Computed values

Crystal & Space group & Theory & Remark & Volumetric elastic modulus [GPa] & measured \\
\hline
Fe1 N2 & Pnnm & r2SCAN meta-GGA & - & 212 & bulk modulus 344 GPa (powder X-ray diffraction in a diamond anvil cell) \\
In4 Sr1 & I4/mmm & r2SCAN meta-GGA & - & 41 & - \\
Ca2 N1 O3 P1 & Pnma & r2SCAN meta-GGA & - & 100 & - \\
Ba1 F4 Mg1 & Cmcm & r2SCAN meta-GGA & - & 57 & Ba1 F4 Mg1 (orthorhombic, Cmc21): bulk modulus 60.65 GPa (293 K, adiabatic, Hill average of single-crystal constants, ultrasonic pulse) \\
O3 W1 & Pnma & r2SCAN meta-GGA & - & 44 & O3 W1 (P21/c): bulk modulus 27 GPa \\
Cu3AsO4 & I-42m & r2SCAN meta-GGA & - & 116 & - \\
Co3 W1 & P$\bar{6}$m2 & r2SCAN meta-GGA & - & 223 & - \\
Bi1 Ni1 O6 Te1 & P$\bar{3}$1c & r²SCAN+U & In frozen waves, with the same functional and other k-points, the mode nearest to the one at 249i cm⁻¹ lies at 207i, so that frequency is doubtful; In frozen waves, with the same functional and other k-points, the mode nearest to the one at 53 cm⁻¹ lies at 64, so that frequency is doubtful & 132 & - \\
B6 Co21 Sb2 & Fm$\bar{3}$m & r2SCAN meta-GGA & - & 209 & - \\